{"formula": "zinc-blende SiGe", "xc": "DFT (LDA)", "G_Hill [GPa]": 62.21, "Hill-averaged Young's modulus [GPa]": 150.3, "ΔE relative to Pm [meV/atom]": -6.80, "VRH Poisson's ratio": 0.208, "empirical Vickers hardness estimate [GPa]": 9.394}
{"formula": "tetragonal YBi₂O₄Cl", "sg": "P4/mmm", "case": "under biaxial strain of +2.25% in the (110) plane", "xc": "DFT-PBEsol", "lowest optical phonon frequency at Γ (imaginary shown as negative) [cm^-1]": 51.82, "mean high-frequency relative permittivity": 5.626, "orientationally averaged refractive index in the long-wavelength limit": 2.372}
{"formula": "orthorhombic YTi₂CoH₆", "sg": "Amm2", "xc": "DFT (LDA)", "crystallographic density D_x [g/cc]": 5.065, "mean nearest-neighbour distance [angstrom]": 1.786, "lattice constant a [angstrom]": 4.264, "cell parameter along the b axis [angstrom]": 3.562, "c-axis length [angstrom]": 10.78, "mean first-shell distance ⟨R⟩ for the Ti site [angstrom]": 1.981}
{"formula": "monoclinic TaNb₂C₃", "sg": "Cm", "case": "in the TaNb₂N₃ lattice", "xc": "LAK", "density of states within about 0.2 eV of the Fermi energy [states/eV per atom]": 0.707}
{"formula": "orthorhombic Ag₂FeAs₂O₇", "sg": "Imma", "xc": "DFT (r2SCAN)", "maximum local spin moment [μ_B]": 3.660}
{"formula": "Rh", "sg": "Fm-3m", "xc": "DFT (r2SCAN)", "volume [Å3/atom]": 13.8, "observed": "volume = 13.75 Å³/atom (diffraction)"}
{"formula": "rhombohedral ZnSiN₂", "sg": "R3m", "xc": "DFT (r2SCAN)", "volume [Å3/atom]": 10.5}
{"formula": "orthorhombic TiPdAlAs", "sg": "Pmn2₁", "case": "uniaxial strain ∥ [010]: +1.6%", "xc": "DFT-PBE", "maximum first-shell bond length around arsenic [angstrom]": 2.859, "mean strain normal to the load axis [%]": -0.502}
{"formula": "8H-ZnS", "xc": "DFT-PBE", "remark": "without LO-TO splitting", "maximum zone-center phonon frequency (no LO-TO splitting) [cm^-1]": 326, "observed": "ZnS (F-43m): highest zone-centre phonon = 277 cm⁻¹ (Raman scattering at room temperature)"}
{"formula": "BaSrMn4O8", "sg": "Immm", "xc": "PBE+U", "magnetic moment per atom [μB/atom]": 0.00}
{"formula": "trigonal Zn₃S₂Se", "sg": "P3m1", "case": "under biaxial strain of -2.4% in the (112̄0) plane", "xc": "PET-MAD-S 1.6 (machine-learned potential)", "E_strain [meV/atom]": 9.955, "average in-plane stress (σ_xx + σ_yy)/2 (tensile > 0) [GPa]": -3.331}
{"formula": "rhombohedral Sc₄Al₃N₇", "sg": "R3̄m", "case": "under biaxial strain of +1% in the (0001) plane", "xc": "DFT (r2SCAN)", "conduction-band effective mass [m₀]": 0.38}
{"formula": "trigonal TaNbN₂", "sg": "P3̄m1", "case": "under biaxial strain of +2.4% in the (0001) plane", "xc": "PET-OMAD-S (machine-learned potential)", "volume [Å3/atom]": 10.8}
{"formula": "rhombohedral Hf₃Cr₂N₅", "sg": "R3̄m", "xc": "DFT-PBEsol", "crystallographic density D_x [g/cc]": 11.63, "mean nearest-neighbour distance [angstrom]": 2.141, "lattice constant a [angstrom]": 3.130, "c-axis length [angstrom]": 35.80, "Cr-site bond length averaged over the 6 nearest neighbours [angstrom]": 2.102}
{"formula": "hexagonal GaN", "sg": "P6₃/mmc", "xc": "rev-vdW-DF2", "calculated minimum direct band gap [eV]": 1.631, "observed": "GaN (wurtzite, P63mc): band gap = 3.4 eV (at Γ)"}
{"formula": "orthorhombic In₈P₇As", "sg": "Fmm2", "case": "under biaxial strain of -1% in the (001) plane", "xc": "PET-OMAD-S (machine-learned potential)", "volume [Å3/atom]": 25.5}
{"formula": "cotunnite (PbCl₂)", "case": "under biaxial strain of +0.75% in the (010) plane", "xc": "PBE0@PBE", "calculated minimum direct band gap [eV]": 5.727, "observed": "unstrained PbCl2 (orthorhombic, Pnma): band gap = 4.86 eV (5 K, from n=1 and n=2 excitons, assumed hydrogenic, exciton series)"}
{"formula": "SnBr2", "sg": "Pnma", "xc": "PBE0@PBE", "calculated minimum direct band gap [eV]": 4.322, "observed": "band gap = 3.4 eV"}
{"formula": "trigonal In₂Al₄N₅Sb", "sg": "P3m1", "xc": "rev-vdW-DF2", "E_form [eV/atom]": -0.88}
{"formula": "cubic HfNiSn", "sg": "F4̄3m", "case": "in the HfPdSn lattice", "xc": "DFT-PBE", "lowest optical phonon frequency at Γ (imaginary shown as negative) [cm^-1]": 132.4}
{"formula": "Ag2InSn", "sg": "Cmmm", "xc": "DFT-PBE", "E_form [eV/atom]": 0.04}
{"formula": "PtZrTiS6", "case": "sheet", "xc": "DFT (r2SCAN)", "lattice constant a [angstrom]": 6.051, "mean nearest-neighbour distance [angstrom]": 2.435, "thickness t measured between outermost atomic centres [angstrom]": 2.848, "shortest S nearest-neighbour distance [angstrom]": 2.417, "maximum first-shell bond length around sulfur [angstrom]": 2.561}
{"formula": "SiSeH2", "sg": "P4/mmm", "xc": "SCAN", "E_form [eV/atom]": 0.24}
{"formula": "trigonal AuBiSn₂", "sg": "P3̄m1", "xc": "DFT-PBE", "density of states within about 0.2 eV of the Fermi energy [states/eV per atom]": 0.464, "mean Fermi velocity ⟨v_F⟩ [10⁵ m/s]": 9.498}
{"formula": "LiSbO3", "sg": "R-3", "xc": "DFT (r2SCAN)", "static ε_r": 10.1}
{"formula": "orthorhombic HfSnO₄", "sg": "Cmmm", "xc": "GW (G0W0@PBE)", "calculated minimum direct band gap [eV]": 4.033}
{"formula": "monoclinic HfW₂TiO₈", "sg": "P2/m", "case": "under biaxial strain of -2.4% in the (001) plane", "xc": "PET-OMat-S (machine-learned potential)", "remark": "doubtful: it relaxed to a cell whose proportions differ from the given one's by over 8%", "E_strain [meV/atom]": 11.50, "average in-plane stress (σ_xx + σ_yy)/2 (tensile > 0) [GPa]": -6.229}
{"formula": "D023 HfAl₃", "sg": "I4/mmm", "case": "under biaxial strain of +0.75% in the (100) plane", "xc": "DFT (r2SCAN)", "calculated electronic band gap [eV]": 0.00, "observed": "unstrained HfAl3 (I4/mmm): band gap = 0 eV (metallic, no gap)"}
{"formula": "fcc Ni", "xc": "DFT-PBE", "magnetic moment per atom [μB/atom]": 0.63, "observed": "saturation moment per atom = 0.606 μB (extrapolated to 0 K)"}
{"formula": "rutile MgF₂", "sg": "P4₂/mnm", "xc": "DFT-PBEsol", "static ε_r": 5.3, "observed": "static permittivity = 5 (bulk value)"}
{"formula": "δ-Ni₅Ga₃", "xc": "TPSS", "E_form [eV/atom]": -0.43}
{"formula": "rhombohedral MgZnTe₂", "sg": "R3m", "xc": "PET-OMAD-S (machine-learned potential)", "volume [Å3/atom]": 30.6}